1. NaGa4 [I4/mmm], -1.2% biaxial strain parallel to (001): PBE volume per atom 20.7 Å³ per atom; vs measured: unstrained NaGa4 (I4/mmm): volume 19.96 Å³/atom (diffraction)
2. ordered HgS0.5Se0.5 [Cm]: Stillinger-Weber (force field) volume per atom 26.6 Å³ per atom
3. GaSnB2 [R-3m], at 7.5 GPa: r2SCAN volume per atom 12.8 Å³ per atom
4. NbWAsP3 [Cm], +1.2% biaxial strain parallel to (001): rev-vdW-DF2 volume per atom 16.3 Å³ per atom
5. RuCoSi4 [R-3m], at 6 GPa: MACE-MPA-0 (machine-learned potential) volume per atom 13.6 Å³ per atom
6. NiSi2 [Fm-3m], at 8 GPa: PBE volume per atom 12.9 Å³ per atom; vs measured: NiSi2 (Fm-3m) at ambient pressure: volume 13.17 Å³/atom (diffraction)
7. WAl3 [I4/mmm]: r2SCAN volume per atom 14.8 Å³ per atom
8. ordered Mg0.5Zn0.5O [P3m1], +3.6% biaxial strain parallel to (0001): rigid-ion Morse (force field) (remark: doubtful: it relaxed to a cell whose proportions differ from the given one's by over 8%) volume per atom 10.7 Å³ per atom